| formula | space group | system | theory | remark | result | expt. |
|---|---|---|---|---|---|---|
| SnGeSiN4 | Cc, No. 9 | - | PBEsol | doubtful | reciprocal of the direction-averaged inverse hole effective mass 1.403 m0 | - |
| CdMg2ZnS3Se | Cm, No. 8 | - | r²SCAN | - | reciprocal of the direction-averaged inverse hole effective mass 0.556 m0; E_mix (ref. CdZn3S3Se and CdMg3S3Se, both R3m) 5.794 meV per atom | - |
| Ge4TeSe3 | R3m, No. 160 | - | PBE | - | reciprocal of the direction-averaged inverse hole effective mass 0.299 m0; polycrystalline shear modulus in the Voigt-Reuss-Hill approximation 21.31 GPa; modulus of elasticity (Hill average) 52.91 GPa; elastic stiffness coefficient c11 86.07 GPa; elastic stiffness coefficient c12 23.88 GPa; elastic stiffness coefficient c13 22.32 GPa | - |
| Y2AlGa3N6 | P1, No. 1 | - | PBEsol | - | reciprocal of the direction-averaged inverse hole effective mass 1.237 m0; E_mix (ref. YAl2N3 and YGa2N3, both Cmc21) 1.354 meV per atom | - |
| Al6As5P | P31m, No. 157 | - | r2SCAN+D3(BJ)-ATM | - | reciprocal of the direction-averaged inverse hole effective mass 0.352 m0; polycrystalline shear modulus in the Voigt-Reuss-Hill approximation 44.86 GPa; modulus of elasticity (Hill average) 113.4 GPa; maximum zone-centre phonon frequency ω_max of the modelled cell 416.7 1/cm; E_mix (ref. AlP and AlAs, both P63mc) 1.851 meV per atom | - |
| Mo2S3Se | P21/m, No. 11 | free-standing 2D crystal, 1-layer slab | optB88-vdW | doubtful | reciprocal of the direction-averaged inverse hole effective mass 0.633 m0 | - |
| Cd3ZnS2Se2 | Pmm2, No. 25 | - | PBEsol | - | reciprocal of the direction-averaged inverse hole effective mass 0.215 m0 | - |
| Li4AgCuSb2 | R3m | - | PBE | - | reciprocal of the direction-averaged inverse hole effective mass 0.104 m0; polycrystalline shear modulus in the Voigt-Reuss-Hill approximation 25.98 GPa; modulus of elasticity (Hill average) 66.33 GPa; elastic stiffness coefficient c11 101.7 GPa; elastic stiffness coefficient c12 29.59 GPa | - |
| Hf3SnGe2Si2O16 | C2, No. 5 | - | PBEsol | doubtful | reciprocal of the direction-averaged inverse hole effective mass 1.465 m0 | - |
| Mg3CdSSeTe2 | Pmm2, No. 25 | - | LAK | doubtful | reciprocal of the direction-averaged inverse hole effective mass 0.485 m0 | - |
| epsilon-InSe | P-6m2, No. 187 | free-standing 2D crystal, 2-layer-thick film | r2SCAN+rVV10 | doubtful | reciprocal of the direction-averaged inverse hole effective mass 2.241 m0 | - |
| rhombohedral CrBr3 | - | - | rev-vdW-DF2 | - | reciprocal of the direction-averaged inverse hole effective mass 2.795 m0; largest atomic spin magnetic moment 2.905 Bohr magnetons | ordered moment 2.74 μB (rhombohedral layered, for Cr, 6 K, neutron powder diffraction) |
| BaSr2Ti3O9 | P-3m1 | - | PBE | doubtful | reciprocal of the direction-averaged inverse hole effective mass 1.182 m0 | - |
| ScSbSe2Te | R3m | - | r²SCAN | - | reciprocal of the direction-averaged inverse hole effective mass 0.471 m0 | - |
| Zn5S3SeTe | Imm2, No. 44 | - | PBE | doubtful | reciprocal of the direction-averaged inverse hole effective mass 0.495 m0 | - |
| Pb3Si2GeC6 | P31m, No. 157 | - | PBEsol | - | reciprocal of the direction-averaged inverse hole effective mass 0.280 m0; E_mix (ref. PbSiC2 and PbGeC2, both P3m1) -5.123 meV per atom | - |
| CdSnSiGeO7 | P1 | - | PBE | doubtful | reciprocal of the direction-averaged inverse hole effective mass 2.829 m0 | - |
| SnSSe | C2/m, No. 12 | free-standing 2D crystal, 1-layer slab | PBE+D3(BJ) | doubtful | reciprocal of the direction-averaged inverse hole effective mass 0.495 m0 | - |
| Cs2LiGaH5F | Cm, No. 8 | - | LDA | - | reciprocal of the direction-averaged inverse hole effective mass 0.747 m0 | - |
| Sn2SSe3 | P21/m, No. 11 | - | rev-vdW-DF2 | - | reciprocal of the direction-averaged inverse hole effective mass 0.726 m0 | - |
| LiAlSiGeO6 | C2, No. 5 | - | MS2 | - | reciprocal of the direction-averaged inverse hole effective mass 2.196 m0 | - |
| InGa5As2P4 | P1, No. 1 | - | r²SCAN | - | reciprocal of the direction-averaged inverse hole effective mass 0.260 m0 | - |
| CsGaS2-mC16 | - | - | LDA | - | reciprocal of the direction-averaged inverse hole effective mass 1.720 m0 | - |
| Mg4SnSi3N8 | P3m1 | - | PBE | doubtful | reciprocal of the direction-averaged inverse hole effective mass 0.877 m0 | - |
| Al5In3P3As2Sb3 | Pm, No. 6 | - | mBJ | - | reciprocal of the direction-averaged inverse hole effective mass 0.246 m0 | - |
| SnSi2GeO8 | C2, No. 5 | - | r²SCAN | - | reciprocal of the direction-averaged inverse hole effective mass 3.447 m0 | - |
| Mg2CdPbF8 | I4/mmm, No. 139 | - | LDA | - | reciprocal of the direction-averaged inverse hole effective mass 2.485 m0 | - |
| In4Ga2TeSe5 | Cm, No. 8 | - | PBE+D4 | - | reciprocal of the direction-averaged inverse hole effective mass 0.154 m0 | - |
| YAl5N6 | P2/m, No. 10 | - | r²SCAN | - | reciprocal of the direction-averaged inverse hole effective mass 0.539 m0 | - |
| PbO | Pmn21 | sheet, 2 layers | PBE+D3(BJ) | doubtful | reciprocal of the direction-averaged inverse hole effective mass 2.566 m0 | - |
| W3MoS4O4 | Cm | - | LDA | - | reciprocal of the direction-averaged inverse hole effective mass 0.515 m0 | - |
| Al4InGaN6 | Cm, No. 8 | - | PBEsol | - | reciprocal of the direction-averaged inverse hole effective mass 0.647 m0; E_mix (ref. Al5GaN6 and In5GaN6, both P31m) 10.68 meV per atom | - |